With hybrid DFT (HSE06), we obtain for MgAgAs-type PdErSb (remark: 4f levels left out) a theoretical band gap Eg of 0.42 eV. In the lab, it shows a band gap of 0.28 eV (polycrystal, Arrhenius slope of high-temperature resistivity).
With DFT (r2SCAN), we obtain for Zr₇La₈SrN₁₆ (R3̄m) a total magnetic moment per atom of 0.00 μB/atom.
With DFT (r2SCAN), we obtain for CaMg4O5 (I4/m) a heat of formation of -2.94 eV per atom.
Calculations on Sn₂Hf₃N₂ (R3̄m) with DFT (r2SCAN) yield a calculated density of 11.63 g/cm³, an energy relative to competing phases of 109 meV per atom, a cohesive energy of 6.13 eV per atom and a density of states at the Fermi energy of 0.22 per eV per atom.
Calculations on KTe₄ (P2₁/c) with r2SCAN+rVV10 yield a calculated density of 4.79 g/cm³ and a cohesive energy of 2.56 eV per atom.
Calculations on BaPbScTaO6 (R3m) with hybrid DFT (HSE06) yield a bulk modulus calculated with the HSE06 hybrid functional of 137 GPa, a modulus of rigidity from HSE06 of 78 GPa and a Young's modulus calculated with HSE06 of 196 GPa.
With DFT (r2SCAN), we obtain for TiHf₂Sr₂KON₅ (P4/nmm) a bulk modulus K of 106 GPa.
Calculations on In₄BaCs₂B₄N₄ (P6̄m2) with r2SCAN+rVV10 yield a bulk modulus K of 42 GPa.
Calculations on NiY₄Te₃(1 2 1) surface (P2/c) with DFT (r2SCAN) yield a molecular NH₃ adsorption energy (DFT, r2SCAN) of -1.10 eV.
Calculations on In₅AuSe₈ (P4̄2m) with r2SCAN+rVV10 yield a total magnetic moment per atom of 0.00 μB/atom.
Calculations on ScS (R3m) with DFT (r2SCAN) yield a total magnetic moment per atom of 0.00 μB/atom.
With r2SCAN+rVV10, we obtain for YScRh2Te2 (P-4m2) a bulk modulus K of 116 GPa.
Calculations on CoBaSi₃O₉ (P6̄c2) with DFT (r2SCAN) yield a bulk modulus K of 132 GPa.
With DFT (r2SCAN), we obtain for Al₂GaGeSiAs₃(112̄0) surface (R3m) an IP of 4.88 eV.
Calculations on CaMg4ZnN4 (P63/mmc) with DFT (r2SCAN) yield an average volume per atom of 13.4 Å^3/atom.
With DFT (r2SCAN), we obtain for ZrBe₄N₄ (P2/c) a theoretical band gap Eg of 2.31 eV.